{"formula": "tetragonal zirconium silicon telluride", "sg": "P4/nmm", "case": "-1% [110] uniaxial strain", "xc": "PBE+D3(BJ)", "lattice parameter a [Å]": 3.671, "cell length c [Å]": 9.116, "volumetric mass density [g/cc]": 6.676, "mean nearest-neighbor separation [Å]": 2.750, "shortest Si–neighbor distance in the first coordination shell [Å]": 2.584, "longest Si–X distance (X = first-shell neighbor) [Å]": 2.794, "measured": "unstrained ZrSiTe (tetragonal, P4/nmm): a = 3.69, c = 9.496 Å (single crystal), density = 6.309 g/cm³ (X-ray density from lattice parameters)"}
{"formula": "monoclinic PtNi3Si4", "sg": "Pm", "case": "(001)-plane biaxial strain: +0.5%", "xc": "PBEsol", "lattice parameter a [Å]": 5.219, "b-axis length [Å]": 3.445, "cell length c [Å]": 5.641, "volumetric mass density [g/cc]": 7.918, "mean nearest-neighbor separation [Å]": 2.302, "shortest Ni–neighbor distance in the first coordination shell [Å]": 2.242}
{"formula": "Hg2Ni2OF6", "sg": "Fd-3m", "xc": "PBE+U", "lattice parameter a [Å]": 10.51, "measured": "a = 10.326 Å (pyrochlore)"}
{"formula": "orthorhombic Cs2MnS2", "sg": "Ibam", "case": "+1.5% [001] uniaxial strain", "xc": "PBEsol", "lattice parameter a [Å]": 7.179, "b-axis length [Å]": 13.71, "cell length c [Å]": 6.486, "volumetric mass density [g/cc]": 4.005, "mean nearest-neighbor separation [Å]": 2.860, "shortest Cs–neighbor distance in the first coordination shell [Å]": 3.523, "measured": "Cs2MnS2 (Ibam): a = 7.589, b = 13.781, c = 6.414 Å (diffraction, on the paper's own axes)"}